DFT results

- (0001)-oriented GaAlS$_{3}$ surface in P321: r²SCAN+rVV10 ionization potential 5.50 eV
- (001)-oriented KW$_{3}$Si$_{6}$ surface in C2/m: r²SCAN+rVV10 specific surface energy 0.16 J/m2
- β-GaSe: r²SCAN+D4 E$_{form}$ -0.68 eV atom⁻¹; vs experiment: GaSe (P-6m2): formation enthalpy = -159 kJ/mol (298 K)
- HgW$_{2}$Se$_{2}$S$_{2}$ in P$\bar{3}$m1, carriers: both: HSE06 with spin-orbit coupling where it matters, over all directions electron effective mass m* 0.11 mₑ
- GdCuMg$_{2}$Mo$_{6}$O$_{16}$ in P3m1: r²SCAN+U (remark: the magnetic order is undecided) maximum local magnetic moment 6.84 μB, magnetization 0.27 T, energy of the lowest non-ferromagnetic order relative to the ferromagnetic state 0.0 meV per magnetic atom
- WC-type NbN: DFT (PBEsol) bulk modulus B 338 GPa; vs experiment: NbN (hexagonal epsilon-NbN, P63/mmc): bulk modulus = 360 GPa (powder, synchrotron XRD in diamond-anvil cell)
- Sc3Zr2Bi3 in P63/mcm: r²SCAN+rVV10 bulk modulus B 86 GPa
- enargite-type Cu$_{3}$PS$_{4}$: the study of doping limits (r²SCAN, against HSE06's band edges) p-type doping limit above the VBM -1.15 eV, n-type dopability limit below the conduction-band minimum (CBM) 1.11 eV
- Be2GeSiP4 in I-42m, (211) surface: r²SCAN+rVV10 specific surface energy 1.43 J/m2
- Hf3Au4Sn4 in Cm, (010) surface: DFT (r2SCAN) work function 4.34 eV
- TiCu2P2 in P-3m1: DFT (r2SCAN) magnetization M 0.00 Bohr magnetons per atom
- YPuN$_{2}$ in R$\bar{3}$m: DFT (r2SCAN) (remark: the magnetic order is undecided) magnetization M 0.04 Bohr magnetons per atom
- Ti2Al2N in P-3m1, (0001) surface: DFT (PBEsol) work function 4.09 eV
- YPtSb in F$\bar{4}$3m: DFT (r2SCAN) E$_{form}$ -1.36 eV atom⁻¹
- CsHS4 in P1: r²SCAN+rVV10 bulk modulus B 13 GPa
- AgCuIn2Te4 in I-42m: r²SCAN+rVV10 atomic volume 31.6 A^3/atom